Calculated properties

YRu2P2 [Fmmm, No. 69]; HSE06; theoretical Eg: 0.0 eV
MoSTe [Cm, No. 8], [010] axis strained uniaxially by -3%; HSE06+D3(BJ); theoretical Eg: 1.1 eV
Au2ZnGeS4 [I-4, No. 82]; LDA; theoretical Eg: 0.0 eV
ScZn2Ga [P4/mmm, No. 123]; PBEsol; theoretical Eg: 0.0 eV
Pt6AgSb [Fm-3m]; WC; theoretical Eg: 0.0 eV
InAl3As2Sb2 [Pm, No. 6]; HSE06; theoretical Eg: 1.3 eV
NbAgCo3Ni [R3m, No. 160]; PBEsol+DMFT; theoretical Eg: 0.0 eV
Bi2Se2IBr [Pm, No. 6]; DD-r²SCANH; theoretical Eg: 2.2 eV
AgLi2PS4 [I-42m], +4.5% shear strain between [100] and [001]; HSE06; theoretical Eg: 3.3 eV
TaNi6In [P4/mmm, No. 123]; HISS+SOC; theoretical Eg: 0.0 eV
BeAlGaTe3Se [P1, No. 1]; PBEsol+D3; theoretical Eg: 1.0 eV
Rb2AsOF5 [I4mm, No. 107], (110) in-plane biaxial strain of +1%, no out-of-plane cell relaxation; HSE06; theoretical Eg: 5.5 eV
Mg3Al2O6 [R3m]; GW (G0W0 from HSE06); theoretical Eg: 6.5 eV
Sb2S2Te [C2/m, No. 12]; LDA (VWN); theoretical Eg: 0.6 eV
Zr2Nb [I4/mmm, No. 139], same cell size and shape as Ta2Nb; PBEsol; theoretical Eg: 0.0 eV
CsH2I [Pmmn, No. 59]; HISS; theoretical Eg: 5.8 eV
YNi2Ga [R-3m, No. 166]; TPSS; theoretical Eg: 0.0 eV
ZnGa2STe2Se [P1, No. 1], (100) in-plane biaxial strain of +0.8%; r²SCAN; theoretical Eg: 1.3 eV
ordered InP0.4As0.6 [R3m, No. 160]; PBE0+SOC; theoretical Eg: 1.2 eV [observed: InP0.4As0.6 (alloy, F-43m): band gap = 0.79 eV (film, 77 K, photoluminescence)]
orthorhombic perovskite KNbO3, (001) in-plane biaxial strain of +2.4%, no out-of-plane cell relaxation; r²SCAN; theoretical Eg: 2.6 eV
Cd8S6SeTe [R3m, No. 160], [0001] axis strained uniaxially by -2%; r²SCAN50; theoretical Eg: 2.9 eV
CaCu5-type SrPt5; HSE12; theoretical Eg: 0.0 eV
Na3H2At [I4/mmm], +2% biaxial strain in the (001) plane, other dimensions held; HSE06; theoretical Eg: 4.1 eV
ZnPb4Se2Te3 [I-4m2, No. 119]; PBEsol; theoretical Eg: 0.3 eV